- tetragonal Ti2HfSb (P4/mmm): PBEsol density of states N(E) averaged over approximately EF ± 0.2 eV 1.165 states/eV per atom, mean Fermi speed 2.379 10⁵ m/s, Voigt–Reuss–Hill shear modulus 51.58 GPa, VRH Young's modulus 135.4 GPa, second-order elastic constant C11 154.9 GPa, second-order elastic constant C12 127.9 GPa
- tetragonal HfPdZn4 (P4/mmm): r2SCAN ρλ along the c-axis 18.03 10⁻¹⁶ Ω m²
- trigonal HgZn7S6Te2 (P3m1), +3% biaxial strain in the (0001) plane, other dimensions held: PBEsol strain energy 17.29 meV/atom, mean in-plane normal stress in the tension-positive convention 3.926 GPa
- tetragonal MgLa2TlN (P4/mmm): PET-OMat-S (machine-learned potential) cell volume per atom 24 Å^3/atom
- rhombohedral Mg2Pb3S4Se (R3m): TASK hole eff. mass (directional harmonic avg.) 0.928 m_0
- Ga2Al3P3N2 (R3m): HSE06 heat of formation -0.5 eV/atom
- Mg2SnSiAs4 (I-4): HSE06 elastic-constant Debye temperature TD 300.4 K
- tetragonal TlNaS (P4/nmm): PBEsol min. optical phonon freq. at Γ (imag. as negative) 42.20 1/cm, average high-frequency dielectric constant 8.075, long-wavelength index of refraction (isotropic average) 2.842
- tetragonal NbSiP (P4/nmm): optB88-vdW density of states N(E) averaged over approximately EF ± 0.2 eV 0.251 states/eV per atom
- A15 Cr3Pt, at 4.5 GPa: PBEsol cell volume per atom 12 Å^3/atom [lab value: Cr3Pt (Pm-3n) at ambient pressure: volume = 13.08 Å³/atom (diffraction)]
- rhombohedral CaZrN2 (R-3m), -0.5% biaxial strain in the (0001) plane: PBEsol on HSE06 bands + spin-orbit coupling direction-averaged μe at 300 K 337.5 cm2/V·s, electron mobility at 300 K averaged over directions in the strained plane 345.4 cm2/V·s, electron mobility μ⊥ (perpendicular to the strained plane, T = 300 K) 321.7 cm2/V·s, isotropically averaged hole mobility (T = 300 K) 166.1 cm2/V·s, in-plane averaged hole mobility μh (strained plane, T = 300 K) 198.6 cm2/V·s, hole mobility perpendicular to the strained plane at 300 K 101.2 cm2/V·s
- triclinic AlPOTeSe2 (P1): r2SCAN cell volume per atom 26 Å^3/atom
- tetragonal ZrTaW2Ge2 (P4mm): HSE06 (remark: without LO-TO splitting) top zone-centre optical mode 270 1/cm
- Ta2AgPdAl2 (C2/m): PBEsol K0 183 GPa
- trigonal Ga3AlAs2Sb2 (P3m1), -2% biaxial strain in the (11-20) plane: PBEsol strain component in the direction normal to (11-20) 1.478 %
- MgCdZnTe3 (Imm2): HISS+SOC calculated band gap 2.2 eV